Q: What does DFT-r2SCAN give for tetragonal CdS (cadmium sulfide) (I-4m2, No. 119) (at the lattice parameters of MnS) (remark: doubtful)?
A: The mean electron effective mass is 0.17 electron masses.
As measured, unstrained CdS (wurtzite, zincblende) has an electron mass of 0.21 m_e (300 K).

Q: What does GW (G0W0 from PBE) give for brucite-type H2CdO2 (uniaxially strained by -1% along [0001])?
A: The calculated smallest direct gap is 3.768 eV.

Q: What does PET-OMAD-S (machine-learned potential) give for orthorhombic WTiO4 (Cmmm, No. 65) (uniaxially strained by -3% along [100])?
A: The energy relative to the unstrained cell is 14.80 meV/atom and the uniaxial stress, positive in tension is -15.10 GPa.

Task: estimate the DFT-PBEsol result for orthorhombic IrCo2Al (Immm, No. 71) (uniaxially strained by -1% along [100]).
Answer: net magnetic moment 0.8 μB per atom

Q: What does MACE-MPA-0 (machine-learned potential) give for hexagonal niobium disilicide?
A: The volume is 15 Å³ per atom.
Measurements on NbSi2 (P6222) find a volume of 14.60 Å³/atom (diffraction).

Q: What does DFT-PBE give for orthorhombic YTaO4 (yttrium tantalate) (Cmmm, No. 65) (P = 7.5 GPa)?
A: The volume is 13 Å³ per atom.
In experiments on YTaO4 (P2/c) at ambient pressure, the volume is 12.21 Å³/atom (diffraction).

Task: estimate the DFT (LDA) result for hexagonal MnFeGe (P63/mmc, No. 194) (ε_biax = -1% in the (0001) plane).
Answer: net magnetic moment 0.8 μB per atom

Q: What does SCAN give for Ga2SeTe2 (R-3m)?
A: The density of states within about 0.2 eV of the Fermi level is 0.444 states/eV per atom.

Q: What does DFT-PBEsol give for monoclinic LiSbS2 (C2/c, No. 15) (uniaxial strain ∥ [010]: +1.6%, transverse dimensions constant)?
A: The mean distance to the nearest neighbour is 2.583 Å.

Q: What does DFT-PBEsol give for orthorhombic Cu3AsS4 (ε_biax = +1.5% in the (001) plane)?
A: The longest distance from Cu to its first shell of neighbours is 2.299 Å and the strain normal to the (001) plane is -0.866 %.

Task: estimate the MACE-MPA-0 (machine-learned potential) result for monoclinic InAlPAs (Pm, No. 6).
Answer: volume 25 Å³ per atom

Q: What does EAM (force field) give for monoclinic NiAgCu2 (P2/m, No. 10)?
A: The bulk modulus is 114 GPa.

Q: What does DFT-PBE give for Cu3Al3N2F6 (P-4m2) (at 2 GPa)?
A: The change in volume is -2.057 %.

Q: What does WC give for Cd4MnS5 (R3m) (-2% biaxial strain in the (0001) plane)?
A: The net magnetic moment is 0.5 μB per atom.

Task: estimate the DFT-PBE result for tetragonal RuNi6Al (P4/mmm, No. 123) (uniaxially strained by +1.6% along [110]).
Answer: volume 12 Å³ per atom

Task: estimate the DFT-r2SCAN result for Hf3CN2 (P21/m) (+2% biaxial strain in the (001) plane, other dimensions held).
Answer: mean distance to the nearest neighbour 2.278 Å, shortest distance from C to its first shell of neighbours 2.259 Å and longest distance from C to its first shell of neighbours 2.303 Å

Q: What does AM05 give for cubic CaWO3 (Pm-3m, No. 221) (P = 6 GPa)?
A: The calculated band gap is 0.0 eV.

Q: What does PBE+D3 give for rhombohedral InSe (indium monoselenide) (R3m, No. 160)?
A: The volume is 31 Å³ per atom.

Task: estimate the DFT (LDA) result for cubic FeO (iron(II) oxide) (Fm-3m, No. 225) (ε_biax = +2% in the (001) plane).
Answer: density 6.441 g/cm³, mean distance to the nearest neighbour 2.041 Å, shortest distance from O to its first shell of neighbours 2.041 Å, longest distance from O to its first shell of neighbours 2.130 Å and strain normal to the (001) plane -2.240 %
In experiments on unstrained FeO (Fm-3m), the density is 5.721 g/cm³.

Task: estimate the DFT (LDA) result for trigonal PbSi5 (P3m1, No. 156) (uniaxially strained by -2.4% along [0001]).
Answer: density of states within about 0.2 eV of the Fermi level 0.144 states/eV per atom

Task: estimate the DFT-PBE result for zinc-blende SiGe.
Answer: volume 22 Å³ per atom

Task: estimate the DFT-PBEsol result for a two-dimensional (2D) nanosheet of GeBiGaSe4 (at the lattice parameters of GeBiSbSe4).
Answer: calculated smallest direct gap 0.728 eV

Task: estimate the r2SCAN+rVV10 result for orthorhombic WMoP2I2 (Pmc21, No. 26) (uniaxial strain ∥ [001]: +2%, transverse dimensions constant).
Answer: density of states within about 0.4 eV of the Fermi level 0.552 states/eV per atom

Q: What does PET-MAD-S 1.6 (machine-learned potential) give for SrAl2ZrO6 (R32) (at 3 GPa)?
A: The volume is 10 Å³ per atom.